crystal  space group  case  theory  remark  result  expt.
Hg2MgZn3Se6  P1  -  RPBE  -  V/N 28.0 Å³ per atom  -
Sn3S5Se  R3  two-dimensional structure, 1 layer  PET-OMat-S+D3(BJ) (machine-learned potential)  -  energy of cleavage 0.32 J/m^2  -
TiGeSi  P2  -  GGA-PBE  -  N(E) within ~0.4 eV of E_F 0.377 states/eV per atom  -
Cd3ZnS2Se2  Cm  (010) surface, 4.2 Å film  LDA  -  EA 4.00 eV  -
RbLuSe2  R-3m  -  HSE06@PBE  -  theoretical minimum vertical band gap 3.423 eV  -
(100)-oriented PdNiGe2 surface  Pmn21  3.5 Å film  GGA-PBEsol  -  mean nearest-neighbor separation 2.439 Å; vertical distance between the film's topmost and bottommost nuclei 2.685 Å; smallest interatomic separation 2.439 Å  -
R8 Ge  R-3  (10-10) surface, 6.4 Å film, hydrogen-capped  RPBE  -  theoretical band gap 1.06 eV  -
Fe2P  P4/nmm  -  GGA-PBE  -  N(E) within ~0.4 eV of E_F 0.938 states/eV per atom; spin polarization near E_F -53.55 %; largest atomic spin magnetic moment 1.776 Bohr magnetons  Fe2P (P-62m): ordered moment = 0.92 μB (single crystal, for Fe, 77 K, polarized neutron diffraction at liquid-nitrogen temperature)
Ca2Pd3Ge  R-3m  -  GGA-PBEsol  -  N(E) within ~0.4 eV of E_F 0.364 states/eV per atom  -
PtAu  P4/mmm  -  GGA-PBEsol  doubtful  N(E) within ~0.4 eV of E_F 0.803 states/eV per atom  -
SnGeSi2O8  Immm  antimony substituting for tin, 1 in 4  PET-OMat-S (machine-learned potential)  -  ΔE_sub 0.97 eV  -
TaNbN2  P-6m2  neutral Ta-on-Nb antisite, 36-atom cell, from the pure elements  GGA-PBE  -  E_f 0.02 eV  -
(001)-oriented LuTaO4 surface  P2/c  5.2 Å film  GGA-PBE  -  EA 3.53 eV  -
ordered Hf0.75Zr0.25S2  P-3m1  tantalum substituting for hafnium (site 1 of 2), 1 in 9  LDA  doubtful: it includes the strain energy of another functional's geometry  ΔE_sub 2.00 eV  -
Ga2Al2P3As  Pm  neutral arsenic vacancy (next to 4 Ga), 32-atom cell, from the pure elements  GGA-PBEsol  -  E_f 2.96 eV  -
(10-10)-oriented Ta2TiC3 surface  P-3m1  5.4 Å film  GGA-PBE  -  γ_surf 3.77 J/m^2  -